First-principles data

## CuPt-ordered Ga2PAs (space group R3m), +1.5% biaxial strain in the (11-20) plane, other dimensions held
GFN1-xTB (tight binding) results
remark: without LO-TO splitting
top zone-centre optical mode: 286 cm⁻¹

## Mg2MnZnO4 (space group P4mm)
DFT (PBEsol) results
remark: not the ground state
D(E) averaged from about 0.2 eV below to about 0.2 eV above E_F: 0.070 states/eV per atom
electron spin polarization in an energy window around E_F: 25.90 %
highest spin moment of any atom: 3.893 Bohr magnetons

## Pb2ZrSnO6 (space group R3m)
PBE0@PBE results
computed direct band gap: 5.212 eV

## orthorhombic PbMnBaSb (space group Imm2)
MACE-MPA-0 (machine-learned potential) results
lowest zone-center optical phonon frequency (negative if imaginary): 13.84 cm⁻¹

## orthorhombic NiFeF4 (space group Cmmm)
DFT (PBE) results
D(E) averaged from about 0.2 eV below to about 0.2 eV above E_F: 0.606 states/eV per atom
electron spin polarization in an energy window around E_F: -100 %
highest spin moment of any atom: 3.676 Bohr magnetons

## rock-salt ScSe
MACE-MPA-0 (machine-learned potential) results
longitudinal sound velocity v_l (polycrystalline): 4.944 km/s
v_t (polycrystal): 2.755 km/s
elastic-constant Debye temperature T_D: 334.6 K

## zinc-blende GaAs (space group F-43m), -2% uniaxial strain along [001]
Tersoff (force field) results
remark: without LO-TO splitting
top zone-centre optical mode: 355 cm⁻¹
lab value: unstrained GaAs (F-43m): highest zone-centre phonon 269.1 cm⁻¹ (polycrystal, 295 K, micro-Raman)

## orthorhombic VSrRbO3 (space group Cmce)
r2SCAN meta-GGA results
net magnetic moment μ: 0.00 Bohr magnetons per atom